At the WC level, stannite-type SnMnCu₂S₄ shows a magnetic moment per atom of 0.61 Bohr magnetons per atom. Measurements on it find a saturation moment per atom of 0.5875 μB (in a saturating field, 1.4 K, vibrating-sample magnetometry).
At the PET-OMAD-S+D3(BJ) (machine-learned potential) level, trigonal ordered AgAlS₀.₅Se₁.₅ (space group P3m1, no. 156) shows a lowest ω_opt(Γ) (< 0 if imaginary) of -40.52 cm-1.